r2SCAN+rVV10 run on SrEuS2 (R-3m) finished: atomic volume = 26.1 A^3/atom
r2SCAN+rVV10 run on KNbSe2 (P63/mmc) finished: atomic volume = 22.6 A^3/atom; vs lab value: volume = 22.34 Å³/atom (diffraction)
r²SCAN run on monoclinic KGdC2O6 (No. 15) finished: atomic volume = 13.3 A^3/atom
r²SCAN run on orthorhombic MnNiSbO6 (No. 65) finished: atomic volume = 10.1 A^3/atom